Computed values

Within DFT-PBE, Be2Ge [Fm-3m] is found to have a density of states within about 0.2 eV of the Fermi energy of 0.100 states/eV per atom.
NaNCO [R3m] was studied in DFT-PBEsol, where its formation enthalpy equals -0.97 eV per atom. Experiment gives it a formation enthalpy of -405 kJ/mol (298.15 K, critically evaluated thermochemical data).